First-principles data

GaSnSe in C2/m was studied in LDA, where its electronic DOS in a window of about ±0.4 eV centered on the Fermi energy equals 0.289 states/eV per atom.
Within r²SCAN+rVV10, Ca₂PdRh₃ in #166 is found to have an electronic DOS in a window of about ±0.2 eV centered on the Fermi energy of 0.803 states/eV per atom.
Within LDA, InIr₂Sc₃ in #123 is found to have a formation energy from the elements of -0.90 eV/atom.
N₅Nb₄ in #87 was studied in LDA, where its calculated VBM–CBM gap equals 0.00 eV.
pyrochlore Cd₂O₇Ta₂ was studied in PBEsol, where its volume equals 12.7 Å³/atom. Measurements on it find a volume of 12.71 Å³/atom (diffraction).
V6PtCd in Pm-3 was studied in PBEsol (remark: doubtful), where its bulk resistivity at room temperature equals 113.7 μΩ·cm.
AlLi₈ in #139 (at the lattice parameters of Ag₈Al) was studied in r2SCAN (remark: doubtful), where its electronic DOS in a window of about ±0.2 eV centered on the Fermi energy equals 0.353 states/eV per atom.
Within LDA, RbAgAlF6 in C2 (remark: doubtful: the average over energy may be far from the value at the Fermi level itself, and can even change the other way) is found to have an electronic DOS in a window of about ±0.2 eV centered on the Fermi energy of 1.024 states/eV per atom.
Au₅Pt in #65 (-2.4% isotropic strain within the (100) plane) was studied in HSE06, where its lowest zone-centre optic mode frequency (negative when imaginary) equals 65.70 cm⁻¹.
Al₂As₅B₂Ga in #160 (at the lattice parameters of InAl₂B₂As₅) was studied in r2SCAN, where its lowest zone-centre optic mode frequency (negative when imaginary) equals 56.29 cm⁻¹.
NiPRh in #216 was studied in HSE06, where its calculated VBM–CBM gap equals 0.00 eV.
Within PBEsol, Hg₄MgO₅ in #82 is found to have a formation energy from the elements of -0.69 eV/atom.
Within PBEsol, TiCo2Si in Fm-3m is found to have a volume of 11.5 Å³/atom.
VGeBi in I4mm was studied in HSEsol, where its calculated VBM–CBM gap equals 0.00 eV.
Within GFN1-xTB (tight binding), Si3C in R3m (at 10 GPa) is found to have a volume of 15.1 Å³/atom.
Within r2SCAN, MgCd2WN4 in I-42m (remark: doubtful: two programs disagree under PBEsol) is found to have a hole conductivity effective mass (directional harmonic mean) of 2.409 m_0.
Ni₃O₈V₂ in #2 was studied in r²SCAN+rVV10 (remark: doubtful), where its hole conductivity effective mass (directional harmonic mean) equals 2.809 m_0.
GaInTi₂Zn₂ in #187 was studied in PET-OMAD-S (machine-learned potential) (remark: without LO-TO splitting), where its highest Γ-point phonon frequency equals 257 cm⁻¹.
Within optB88-vdW, cubic GaN (+3% biaxial strain parallel to (110), zero out-of-plane strain) is found to have a strain energy per atom of 26.45 meV/atom and a mean in-plane stress σ∥ (positive = tensile) of 11.40 GPa.
Within DD-r²SCANH, BaO₇Te₂Zn in #40 (-2% isotropic strain within the (001) plane) is found to have a calculated VBM–CBM gap of 4.82 eV.
Cu₂GaZr in #225 (-2.25% strain applied along the [111] axis) was studied in r2SCAN, where its a equals 6.162 Å, its density equals 8.180 g/cm^3, its average nearest-neighbor distance equals 2.599 Å, its shortest Zr–X distance (X in the first shell) equals 2.650 Å, its longest Zr bond length in the first coordination shell equals 2.675 Å and its ⟨ε⊥⟩ equals 0.679 %.
Within r2SCAN, Mg₂N₃Sb in #36 (at the lattice parameters of Mg₂AsN₃) is found to have a calculated minimum direct band gap of 2.378 eV.
Nb3Au in Pm-3n (+3% biaxial strain in the (111) plane) was studied in r2SCAN, where its electronic DOS in a window of about ±0.2 eV centered on the Fermi energy equals 1.353 states/eV per atom, its strain energy per atom equals 18.83 meV/atom and its mean in-plane stress σ∥ (positive = tensile) equals 5.817 GPa.
Within r2SCAN, N₃Nb₂Zr in #155 is found to have a volume of 11.1 Å³/atom.